DFT results

Li$_3$O$_4$Ru in P2/c, #13, neutral lithium vacancy (site 1 of 3), 32-atom cell | r2SCAN (remark: doubtful) | theoretical widest gap near the Fermi level 0.431 eV
GeO2 in Pna21 | DD-RSH-CAM | theoretical widest gap near the Fermi level 8.490 eV | theoretical gap between filled and empty levels 8.490 eV [observed: GeO2 (rutile, P42/mnm): band gap 4.6 eV]
In4GaAl3Sb8 in Fmm2, neutral In-on-Al antisite (site 1 of 2), 32-atom cell | r²SCAN+D3(BJ) | theoretical widest gap near the Fermi level 0.644 eV | theoretical gap between filled and empty levels 0.644 eV
CsGaS$_3$ in P2$_1$/c, #14, tin atom occupying a gallium lattice site, 1 in 8 | r2SCAN | theoretical widest gap near the Fermi level 1.093 eV | theoretical gap between filled and empty levels 0.679 eV [observed: undoped CsGaS3 (P21/c): band gap 2.78 eV (powder, optical absorption edge)]
CuN$_2$P in I$\bar{4}$2d, #122, palladium atom occupying a copper lattice site, 1 in 16 | HSE06 | theoretical widest gap near the Fermi level 2.245 eV | theoretical gap between filled and empty levels 2.245 eV | net spin moment of the cell 1 μB | largest spin moment on one atom 0.676 μB
Ba$_2$LaO$_6$Sb in C2/m, #12 | DD-RSH-CAM | theoretical widest gap near the Fermi level 7.293 eV | theoretical gap between filled and empty levels 7.293 eV
Br$_3$InTl in R3, #146, mercury atom occupying an indium lattice site (site 2 of 2), 1 in 6 | DD-r²SCANH | theoretical widest gap near the Fermi level 0.484 eV | theoretical gap between filled and empty levels 0.000 eV
GeBi2Te4 in R-3m, Rh substituting for Ge, 1 in 4 | rev-vdW-DF2 | theoretical widest gap near the Fermi level 0.213 eV | theoretical gap between filled and empty levels 0.000 eV [observed: undoped GeBi2Te4 (R-3m): band gap 0.23 eV]
wurtzite-stannite Cu$_2$MgS$_4$Si, lead atom occupying a copper lattice site, 1 in 8 | HSE06 | theoretical widest gap near the Fermi level 2.108 eV | theoretical gap between filled and empty levels 0.000 eV [observed: undoped Cu2MgS4Si (Pmn21): band gap 3.2 eV (powder, UV/Vis/NIR diffuse reflectance)]
PtPbBi6I12 in R-3, Se substituting for I (2-fold site), 1 in 24 | HSE06+D3(BJ) | theoretical widest gap near the Fermi level 1.389 eV | theoretical gap between filled and empty levels 0.000 eV
orthorhombic perovskite barium titanium oxide, zirconium atom occupying a titanium lattice site, 8.33% Zr | HSE06 | theoretical widest gap near the Fermi level 3.889 eV | theoretical gap between filled and empty levels 3.889 eV [observed: BaTiO3 (P4mm): band gap 3.3 eV (n-type)]
InK$_3$P$_2$ in C2/c, #15 | r2SCAN | theoretical widest gap near the Fermi level 1.229 eV | theoretical gap between filled and empty levels 1.229 eV
ordered Cd$_{0.5}$Zn$_{0.5}$S$_{0.625}$Te$_{0.375}$ in P3m1, #156, neutral sulfur vacancy (site 1 of 5), 48-atom cell | HSE06 | theoretical widest gap near the Fermi level 0.732 eV | theoretical gap between filled and empty levels 0.732 eV
ordered In$_{0.5}$Al$_{0.5}$P$_{0.375}$As$_{0.625}$ in Cm, #8 | PBEsol | theoretical widest gap near the Fermi level 0.853 eV | theoretical gap between filled and empty levels 0.853 eV
ordered WSe$_{1.5}$Te$_{0.5}$ in P1, #1 | rVV10 | theoretical widest gap near the Fermi level 0.858 eV | theoretical gap between filled and empty levels 0.858 eV
ordered Mg$_{0.5}$Cd$_{0.5}$S$_{0.5}$Se$_{0.5}$ in Pmc2$_1$, #26 | r²SCANh | theoretical widest gap near the Fermi level 2.945 eV | theoretical gap between filled and empty levels 2.945 eV